hexagonal ordered W0.2Mo0.8C (space group P-6m2) was studied in r²SCAN, where its formation energy equals -0.22 eV/atom.

Within r²SCAN, monoclinic In3P2Sb (space group Cm) is found to have a formation energy of -0.28 eV/atom.

Within HSE, Sc3Au2Sn3 (space group P-62m) is found to have a density of states within about 0.2 eV of the Fermi level of 0.497 states/eV per atom.

Within HSE, alpha-AlF3 (space group R-3c) is found to have a theoretical band gap of 10.52 eV. Experimentally, it has a band gap of 11.0 eV (approximate value).

Within HSE06+D3(BJ), triclinic TiZrHfTeS5 (space group P1) is found to have a theoretical smallest direct gap of 1.431 eV.

Within HSE, orthorhombic RhZnScO4 (space group Imma) is found to have a theoretical smallest direct gap of 2.651 eV.

HfCu4Au (space group F-43m) (on the lattice of HfNi4Au) was studied in r²SCAN, where its mean distance to the nearest neighbour equals 2.521 Å and its mean distance from the Cu site to its 6 nearest neighbours equals 2.386 Å.

CsGeSbI6 (space group P312) was studied in DFT-LDA (remark: doubtful: it relaxed to a cell whose proportions differ from the given one's by over 8%), where its formation energy equals -0.93 eV/atom.

cubic Cu4AuZr (space group F-43m) (under biaxial strain of -0.8% in the (111) plane) was studied in GGA-PBEsol, where its density of states within about 0.2 eV of the Fermi level equals 0.558 states/eV per atom, its energy relative to the unstrained cell equals 1.741 meV/atom and its mean in-plane stress, positive in tension equals -2.575 GPa.

Within GGA-PBEsol, trigonal SrGeTeO6 (space group P312) (cell parameters taken from SrSnTeO6) is found to have a theoretical band gap of 2.23 eV.

TaNbMo6 (space group P4/mmm) was studied in MS0, where its volume equals 16.0 Å³/atom.

rhombohedral WTe2 (space group R3m) (under biaxial strain of +1.5% in the (0001) plane) was studied in r2SCAN+rVV10, where its volume equals 26.6 Å³/atom.

Within r²SCAN, rhombohedral ordered Ba0.5Sr0.5SeO3 (space group R-3) is found to have a formation energy of -1.97 eV/atom.

Hf3NiIr2Cu3Al3 (space group Imm2) was studied in GGA-PBEsol, where its formation energy equals -0.59 eV/atom.

α-PbO2-type TiO2 (uniaxial strain ∥ [010]: +2.4%) was studied in mBEEF, where its theoretical band gap equals 3.03 eV. Experimentally, TiO2 (Pbcn) has a band gap of 3.18 eV (powder, nanostructure, valence-loss EELS and UV-VIS diffuse reflectance).

Within CHGNet 0.3.0+D3(BJ) (machine-learned potential), Sr2PbO4-type SnCd2O4 (remark: without LO-TO splitting) is found to have a highest zone-center phonon frequency of 545 cm-1.

Within r2SCAN+D3(BJ), rhombohedral ZrTe2 (space group R-3m) (under biaxial strain of +1% in the (0001) plane) is found to have a lowest optical phonon at the zone centre (negative if imaginary) of 102.1 cm⁻¹.

Within HSE, AlSb (under biaxial strain of +1.5% in the (110) plane) is found to have a theoretical smallest direct gap of 1.923 eV. When unstrained AlSb (F-43m) is measured, the smallest direct gap is 2.3 eV.

Within SevenNet-0 (machine-learned potential), Sr2CaO3 (space group P-3m1) is found to have a volume of 16.5 Å³/atom.

CsRbSbF5 (space group Amm2) (+1.6% biaxial strain in the (100) plane, other dimensions held) was studied in r²SCAN, where its energy relative to the unstrained cell equals 1.364 meV/atom and its mean in-plane stress, positive in tension equals 0.644 GPa.

trigonal Al2CuNi2 (space group P3m1) was studied in GGA-PBEsol, where its resistivity times mean free path, ρλ (in the basal plane) equals 7.122 10⁻¹⁶ Ω m², its resistivity times mean free path, ρλ (along c) equals 11.51 10⁻¹⁶ Ω m², its Poisson's ratio (Hill average) equals 0.328, its longitudinal speed of sound in a polycrystal equals 6.096 km/s, its transverse speed of sound in a polycrystal equals 3.087 km/s and its elastic Debye temperature equals 438.3 K.

La3Tl2Ga (space group P-3m1) was studied in r2SCAN+SOC, where its density of states within about 0.4 eV of the Fermi level equals 0.735 states/eV per atom.

rhombohedral ordered ZnSe0.8Te0.2 (space group R3m) was studied in SevenNet-0 (machine-learned potential), where its formation energy equals -0.66 eV/atom.

Within MS0, cubic Ru4ZrMg (space group F-43m) is found to have a formation energy of -0.17 eV/atom.